Simulation summary

crystal; symmetry; system; method; remark; volume [Å³ per atom]; experiment
rhombohedral Sc4Au2ZnAl; R-3m; -; PBEsol; -; 19; -
tetragonal ZrTiNb4Cd2; P-4m2; 1 + 1 superlattice; HISS; -; 19; -
monoclinic CoIr2PdSi2Ge2; Pm; 1 + 1 superlattice; SevenNet-l3i5 (machine-learned potential); -; 15; -
tetragonal scheelite BiVO4; -; -; r2SCAN; -; 13; BiVO4 (Pbcn): volume = 13.46 Å³/atom (diffraction)
U2SOTe2; P21/m; 2 + 2 superlattice; r2SCAN; doubtful: the cell isn't fully relaxed; 24; -
monoclinic LaBr2I; P2_1/m; -; PBEsol; -; 32; -
tetragonal CuBSeS; P-4; 2 + 2 superlattice; rSCAN; -; 15; -
monoclinic In4TeS; C2/m; 2 + 2 superlattice; r2SCAN; -; 28; -
hexagonal Fr2ZnCdAs2; P-6m2; 2 + 2 superlattice; HSE06; -; 35; -
Ba2Ca2Mg3Cd; Fmmm; 1 + 1 superlattice; HSE06; -; 36; -
monoclinic LaBrClI; Pm; 1 + 1 superlattice; PBEsol; -; 31; -
tetragonal Ta5VPd2; P-4m2; -; PET-OMat-S (machine-learned potential); -; 17; -
Ag2ZnCdInGa; Pm; 1 + 1 superlattice; MACE-MPA-0 (machine-learned potential); doubtful: it relaxed to a cell whose proportions differ from the given one's by over 8%; 20; -
Nb2SeS; Pmm2; 2 + 2 superlattice; SOGGA; -; 16; -
orthorhombic FeCo3Ga2; Cmmm; -; PET-OMat-S (machine-learned potential); -; 12; -
monoclinic Ru2BiSb; P2_1/c; 2 + 2 superlattice; SevenNet-0 (machine-learned potential); -; 20; -